Compound	Symmetry	Functional	Remark	Result	observed
PbCuBS3	P213	r²SCAN+rVV10	-	conduction-band effective mass 0.86 m_0	-
Ba$_2$IrPt$_2$	Cmce	PBEsol	-	V/N 24.2 Å3/atom	-
ZnSb$_2$O$_6$	P4$_2$/mnm	HSE06	-	calculated band-gap energy 2.84 eV	band gap 3.31 eV (single crystal, 295 K, UV-vis absorption edge)
Zn$_2$P$_2$SeS$_5$	P$\bar{1}$	HSE06+D3	-	net spin moment 0.00 μ_B/atom	-
LaRu$_3$C	Pm$\bar{3}$m	r2SCAN	-	enthalpy of formation -0.04 eV/atom	-
HO–Si–Si–CH3 dimers	-	PBE	-	energy cost of strain and steric crowding 0.11 eV per dimer; IP 3.98 eV	-
Al2O3: α-Al2O3 with 1 Hf, 2 O and 1 H added, and 1 Al removed, in charge state +2, structure 2e8664	-	our DFT code (PBEsol)	-	energy referenced to the starting point -0.81 eV	-
aluminum-doped 4H-SiC with a doping concentration of 10^20 cm⁻³, annealed at 1600 °C after growth at 2100 °C, an anion share of 1 and a hydrogen pressure of 10^−4 bar	-	HSE06 defect energies in mass action	hydrogen from H2 or its compound with the anion, whichever gives it the lower chemical potential	log10 of the p-type carrier density in 1/cm³ 18.92; common logarithm of the solubility per cubic centimeter 20.20; supersaturation Δμ -0.172 eV	-
TlSeO2F	P21/m	HSE06	-	calculated direct band gap 3.73 eV	-
Tl2PbSe2	P-3m1	HSE06+D3	-	mass density 8.62 g/cm^3; formation energy with respect to competing phases 13 meV/atom	-
Cs$_2$LiPt$_3$Ga$_4$	I4/mmm	PBE	-	calculated band-gap energy 0.00 eV	-
ScCu$_2$	I4/mmm	r2SCAN	-	mass density 6.42 g/cm^3; crystal binding energy relative to isolated atoms 4.18 eV/atom; density of states at the Fermi energy 0.36 per eV per atom	-
Li$_2$BaGeS$_4$(100)	I$\bar{4}$2m	band alignment in G0W0 (on r²SCAN's bands)	-	G0W0 ionization potential 7.75 eV; G0W0 electron affinity of the most stable surface 3.71 eV	-
H|Si2Ge2|H at +1% strain with 12.5×10¹² holes per cm²	-	VASP (PBE, rigid bands)	-	Stark shift of the band gap -129 meV	-
Na$_3$SnSbO$_6$	P1	r2SCAN	-	enthalpy of formation -1.82 eV/atom	-
CHA-SiO$_2$ (10 CF$_2$ bridges)	-	PBE perturbation theory for the electronic part and Born charges, with r²SCAN-D4 force constants	-	static dielectric constant (k value) 3.28	-
Ca2SiSe4	Pnma	r2SCAN	-	enthalpy of formation -1.55 eV/atom	-
Ni6InPo2	I4mm	r2SCAN	-	calculated band-gap energy 0.00 eV	-
DyNiPt$_3$Al$_5$	P3m1	a learned potential	-	energy difference E(lowest other structure found) − E(crystal) with both relaxed by an ML potential instead of DFT -61 meV/atom	-
Be$_{71}$Al	P$\bar{6}$2m	r2SCAN	-	V/N 8.0 Å3/atom	-
orthorhombic NaTaO$_3$	Pnma	r2SCAN	-	enthalpy of formation -2.90 eV/atom	formation enthalpy -1378 kJ/mol (orthorhombic perovskite, powder, 298 K, oxide melt solution calorimetry with thermochemical cycle)
TaOF$_3$	Immm	r2SCAN	-	calculated direct band gap 3.42 eV	-
Ba$_3$O(CO$_4$)	Pnma	HSE06	-	calculated direct band gap 5.16 eV	-
Ba2H2Te	I4/mmm	HSE06	-	calculated band-gap energy 2.44 eV	-